DFT results

Q: What does r2SCAN+D3(BJ) give for an atomically thin sheet of monoclinic Hf$_3$SSe$_3$Te$_2$ in Cm (1 layer)?
A: The formation enthalpy is -1.3 eV atom⁻¹.

Q: What does PBE give for a thin film exposing the (100) face of tantalum trialuminide (about 8 Å thick, with In for the outermost Al)?
A: The D(E) averaged from about 0.2 eV below to about 0.2 eV above E$_F$ is 0.644 states/eV per atom.

Q: What does PBEsol give for a neutral oxygen monovacancy ($\mathrm{V_{O}}$) (site 4 of 4) in trigonal Mg$_4$GeSiO$_8$ in P3m1 (28-atom cell, from the pure elements) (remark: doubtful)?
A: The E$_f$ is 4.3 eV.

Task: estimate the optB88-vdW result for hexagonal Pt$_6$GeSi$_2$ in P$\bar{6}$.
Answer: formation enthalpy -0.4 eV atom⁻¹

Task: estimate the PBEsol result for a (110) slab of zinc-blende magnesium selenide in F$\bar{4}$3m (4.2 Å film).
Answer: mean nearest-neighbor separation 2.497 Å, z$_{max}$ − z$_{min}$ of the slab's atomic positions 2.425 Å and shortest nearest-neighbor distance 2.497 Å

Q: What does PET-OMAD-S (machine-learned potential) give for the (010) surface of Ge3SSeTe in Cm (5.9 Å film)?
A: The surface energy σ is 0.5 J m-2.

Task: estimate the PBEsol result for a (001) slab of rock-salt lutetium monosulfide in Fm$\bar{3}$m (15.9 Å film).
Answer: E$_{vac}$ − E$_F$ 2.5 eV

Task: estimate the PBE result for C substituting for N (3-fold site) in InAl2N3 in Cmc21 (5.56% C).
Answer: cell parameter a 9.871 Å, lattice parameter b 5.644 Å, unit-cell parameter c 5.289 Å, mean distance between the dopant and its 3 nearest neighbours 1.984 Å and volume change per atom 0.954 %

Q: What does PBE0@PBE give for fluorine replacing oxygen ($\mathrm{F_{O}}$) (site 2 of 3) in orthorhombic PdLi$_2$P$_2$O$_7$ in Imma (1 in 14) (remark: doubtful)?
A: The computed width of the largest electronic gap close to E$_F$ is 2.112 eV.

Q: What does r2SCAN give for orthorhombic V$_2$W$_2$ScHf in Imm2?
A: The average volume per atom is 17 A^3/atom.

Task: estimate the revTPSS result for copper replacing nickel ($\mathrm{Cu_{Ni}}$) in C15b Laves phase Ni$_4$MgCa (1 in 16).
Answer: D(E) averaged from about 0.4 eV below to about 0.4 eV above E$_F$ 0.860 states/eV per atom

Task: estimate the LDA result for a neutral Ga vacancy (site 2 of 3) in InGa3N4 in P3m1 (32-atom cell) (remark: doubtful: the moment doesn't fit the electron count, so bands are partly filled on this k-mesh).
Answer: computed electronic gap between occupied and empty levels 0.000 eV and computed width of the largest electronic gap close to E$_F$ 0.327 eV
Measurements on In0.25Ga0.75N (alloy, wurtzite, P63mc) find a band gap of 2.71 eV (film, spectroscopic ellipsometry).

Q: What does CHGNet 0.3.0 (machine-learned potential) give for a (001) slab of rock-salt indium(III) nitride in Fm$\bar{3}$m (4.6 Å film)?
A: The surface energy σ is 0.3 J m-2.

Q: What does rSCAN give for tetragonal SnTiSr$_2$O$_6$ in P4/mmm (remark: doubtful)?
A: The conduction-band effective mass is 1.96 m₀.

Task: estimate the PBE+D4 result for a neutral selenium antisite on the sulfur site ($\mathrm{Se_{S}}$) in tetragonal ordered CdS$_{0.5}$Se$_{0.5}$ in P4/mmm (32-atom cell).
Answer: computed electronic gap between occupied and empty levels 0.000 eV

Task: estimate the r2SCAN result for MgZnSiO4 in C2/m.
Answer: average distance between Si and its 4 nearest neighbours 1.648 Å

Task: estimate the PBE result for orthorhombic ordered Sn$_{0.5}$Ge$_{0.5}$N in Ima2.
Answer: average volume per atom 14 A^3/atom

Task: estimate the HSE06@PBE result for trigonal lanthanum lutetium oxide in P3m1.
Answer: computed minimum direct band gap 6.070 eV
Experiment gives LaLuO3 (perovskite, Pnma) an optical gap of 5.6 eV.

Q: What does PBEsol give for a neutral rhodium antisite on the molybdenum site ($\mathrm{Rh_{Mo}}$) in rhombohedral RhMo in R$\bar{3}$m (under -1% of biaxial strain in the (0001) plane ({111} on the underlying cubic axes), 32-atom cell)?
A: The average outward movement of the atoms coordinating the defect site is -0.010 Å and the maximum change in position of a host atom is 0.026 Å.

Task: estimate the PBE+D3 result for a neutral Rb antisite on the K site in ordered K0.5Rb0.5Au in Fm-3m (relative to the pure elements, supercell of 32 atoms) (remark: doubtful: it includes the strain energy of another functional's geometry).
Answer: E$_f$ -0.1 eV

Q: What does PBE give for a (11$\bar{2}$0) slab of AlZr$_2$C MAX phase (6.6 Å film)?
A: The E$_{vac}$ − E$_F$ is 2.4 eV.

Q: What does PBE give for fluorine replacing oxygen ($\mathrm{F_{O}}$) (next to 3 Mg and 3 Zn) in trigonal ZnMg$_2$O$_3$ in P$\bar{3}$m1 (1 in 12)?
A: The cell parameter a is 3.054 Å, the unit-cell parameter c is 7.537 Å, the mean distance between the dopant and its 6 nearest neighbours is 2.273 Å and the volume change per atom is 3.543 %.

Task: estimate the PBEsol result for a (100) slab of tetragonal LaSbTe in P4/nmm (8.7 Å film).
Answer: mean nearest-neighbor separation 3.035 Å, z$_{max}$ − z$_{min}$ of the slab's atomic positions 7.169 Å and shortest nearest-neighbor distance 2.919 Å

Task: estimate the PBE result for Fe2CoCu in Pmmm.
Answer: softest optical mode frequency at q = 0 (negative if unstable) 130.1 cm^-1